Simulation summary

According to SevenNet-l3i5 (machine-learned potential), BaCoSiO6 (P312) (remark: not the ground state) has a volume per atom of 13.4 Å^3/atom. At the r²SCAN level, tetragonal B3N2P (I-4m2, #119) (+1.5% biaxial strain in the (110) plane) shows a volume per atom of 7.8 Å^3/atom. At the GGA-PBEsol level, orthorhombic YSc2InN4 (yttrium scandium indium nitride) (Cmmm, #65) (+1% biaxial strain in the (001) plane, other dimensions held) shows an E_strained − E_unstrained of 3.242 meV atom⁻¹ and a mean in-plane stress σ_∥ (positive = tensile) of 4.383 GPa. At the HSE level, tetragonal CuTi2As3 (copper titanium arsenide) (P-4m2, #115) (remark: without LO-TO splitting) shows a highest phonon wavenumber at q = 0 (without LO–TO splitting) of 297 cm-1. According to r²SCAN, Na2HgTe2 (P21/m) has a calculated band gap of 0.00 eV. At the TM level, CaCl2-type RuO2 shows an E_f of -1.07 eV/atom. Experiment gives RuO2 (tetragonal, P42/mnm) a formation enthalpy of -305 kJ/mol (298 K). According to r²SCAN, RhIrAl2 (Fm-3m) (remark: without LO-TO splitting) has a highest phonon wavenumber at q = 0 (without LO–TO splitting) of 344 cm-1. According to PET-OMat-S (machine-learned potential), orthorhombic Nb6Cu3Ag intermetallic (Amm2, #38) (-0.75% biaxial strain in the (010) plane) has a volume per atom of 16.4 Å^3/atom. According to HSE06+D3(BJ), HRhSe2 (Pmn21) (on the lattice of HRhS2) (remark: without LO-TO splitting) has a highest phonon wavenumber at q = 0 (without LO–TO splitting) of 2347 cm-1. According to r²SCAN, monoclinic TaMo2N (tantalum molybdenum nitride) (C2/m, #12) (on the lattice of TaV2N) (remark: without LO-TO splitting) has a highest phonon wavenumber at q = 0 (without LO–TO splitting) of 841 cm-1. According to GGA-PBEsol, cubic Ra2LaPO6 (Fm-3m, #225) (remark: without LO-TO splitting) has a highest phonon wavenumber at q = 0 (without LO–TO splitting) of 726 cm-1. At the GGA-PBEsol level, hexagonal SrZnOTe (P6_3mc, #186) (+0.75% biaxial strain in the (10-10) plane) shows a wavenumber of the lowest-lying optical phonon at the Brillouin zone centre (negative if imaginary) of 38.79 cm-1, an average high-frequency dielectric constant of 6.183 and a long-wavelength index of refraction (isotropic average) of 2.487. At the r²SCAN level, orthorhombic NiAsSe (Pmn2_1, #31) shows a lattice parameter a of 3.656 Å, a b-axis lattice constant of 4.834 Å, a unit-cell parameter c of 5.812 Å, a ρ_calc of 6.874 g/cc and an avg. NN distance r_NN of 2.385 Å. Experimentally, NiAsSe (jolliffeite, Pa-3) has a density of 7.1 g/cm³. According to PBEsol0+SOC, orthorhombic ordered AlTa0.5Nb0.5O4 (Imm2, #44) has a calculated band gap of 4.70 eV. According to r²SCAN+SOC, orthorhombic Cd2SnO4 (-2.4% biaxial strain in the (100) plane) has an E_strained − E_unstrained of 11.73 meV atom⁻¹ and a mean in-plane stress σ_∥ (positive = tensile) of -6.341 GPa. According to MVS, Ca2N2H (C2/c) has a DOS near E_F (about ±0.2 eV) of 0.297 states/eV per atom. According to r²SCAN, corundum V2O3 (R-3c, #167) (-1% biaxial strain in the (10-10) plane) (remark: doubtful) has a volume per atom of 10.0 Å^3/atom. In experiments on unstrained V2O3 (R-3c), the volume is 9.88 Å³/atom (diffraction). According to GGA-PBEsol, cubic ScHfIrRh intermetallic (F-43m, #216) has a volume per atom of 16.6 Å^3/atom. According to HSE, tetragonal Ti3WCo2 intermetallic (P4/mmm, #123) has a volume per atom of 13.9 Å^3/atom. At the LDA level, rhombohedral Rb3K3Te2SSe3 (R3, #146) shows an E_f of -0.91 eV/atom. According to GGA-PBEsol, tetragonal Au2CuZn intermetallic (P4/mmm, #123) (remark: doubtful) has an average v_F of 11.52 10⁵ m/s. At the HSE level, rhombohedral ZnAl4Sb4S (R3m, #160) (+2.25% shear strain between [0001] and [1-100]) shows a calculated band gap of 1.08 eV. According to r²SCAN, YGeS (P4/nmm) has a lattice parameter a of 3.769 Å, a unit-cell parameter c of 8.840 Å, a ρ_calc of 5.119 g/cc and an avg. NN distance r_NN of 2.728 Å. At the LDA level, hexagonal Zr4SnC2Sb (P-6m2, #187) shows a volume per atom of 17.3 Å^3/atom. At the r²SCAN level, tetragonal SrAg2S2 (strontium silver sulfide) (I4_1/amd, #141) shows a conduction-band effective mass of 0.34 m_e. At the HSE level, orthorhombic CaYC4 (calcium yttrium carbide) (Cmmm, #65) (remark: without LO-TO splitting) shows a highest phonon wavenumber at q = 0 (without LO–TO splitting) of 1863 cm-1. At the r²SCAN+D3(BJ) level, VS2 (R3m) (-2.4% uniaxial strain along [1-100]) shows a net magnetization of 0.32 μB/atom. At the HSE level, tetragonal Fe2B (at 8 GPa) shows a wavenumber of the lowest-lying optical phonon at the Brillouin zone centre (negative if imaginary) of -180.9 cm-1. According to r²SCAN, hexagonal close-packed Re has a volume per atom of 14.7 Å^3/atom. In experiments on Re (P63/mmc), the volume is 14.71 Å³/atom (diffraction). At the r²SCAN+D3(BJ) level, black P (Cmce, #64) shows a volume per atom of 19.4 Å^3/atom. Measurements on it find a volume of 19.03 Å³/atom (293 K, diffraction). According to HSE, Ta2CSn (R-3m) (remark: without LO-TO splitting) has a highest phonon wavenumber at q = 0 (without LO–TO splitting) of 701 cm-1. According to r²SCAN, orthorhombic ordered In0.2Al0.8Sb0.2As0.8 (Imm2, #44) has an E_f of -0.49 eV/atom.